DFT results

| Compound | Symmetry | System | measured | Theory | Result |
|---|---|---|---|---|---|
| rhombohedral Mn2Ni4InSb | R-3m | biaxially strained by +1% in the (0001) plane, cell otherwise fixed | - | DFT (PBE) | density of states within about 0.2 eV of the Fermi energy 0.643 states/eV per atom; spin polarization ratio near the Fermi energy -27.23 %; highest spin moment of any atom 3.640 μB; strain energy per atom 2.616 meV/atom; mean in-plane stress σ∥ (positive = tensile) 3.062 GPa |
| tetragonal CdMnSb2 | P4/nmm | - | - | DFT (PBEsol) | ρ 7.587 g/cc; nearest-neighbor distance averaged over all atoms 2.857 Å; cell length a 4.224 Å; mean distance between the cadmium site and the 12 closest atoms 3.214 Å |
| rhombohedral manganese metagermanate | R3c | (0001) plane strained biaxially by -2.4% | unstrained MnGeO3 (orthopyroxene, Pbca): density = 4.777 g/cm³ (calculated from lattice constants, X-ray diffraction) | DFT (PBE) | cell length a 5.072 Å; lattice parameter c 13.60 Å; ρ 5.771 g/cc; nearest-neighbor distance averaged over all atoms 1.924 Å; distance from oxygen to the closest atom in its first coordination shell 1.892 Å; longest O bond length in the first coordination shell 2.280 Å |
| tetragonal Ba122 | - | - | volume = 20.43 Å³/atom (293 K, diffraction) | PET-OMat-S (machine-learned potential) | volume 20.1 A^3/atom |